Simulation summary

Task: estimate the r²SCAN result for δ-Al3Ni2 (space group P-3m1).
Answer: V/N 13.5 Å³ per atom

Q: What does LDA give for RbBiS2 (space group R-3m)?
A: The V/N is 27.5 Å³ per atom.

Q: What does Tersoff (force field) give for zinc-blende SiGe (space group F-43m) (-2.4% biaxial strain in the (001) plane)?
A: The V/N is 20.7 Å³ per atom.

Task: estimate the GGA-PBEsol result for SrAu2Si2 (space group I4/mmm).
Answer: V/N 19.4 Å³ per atom
When it is measured, the volume is 19.36 Å³/atom (diffraction).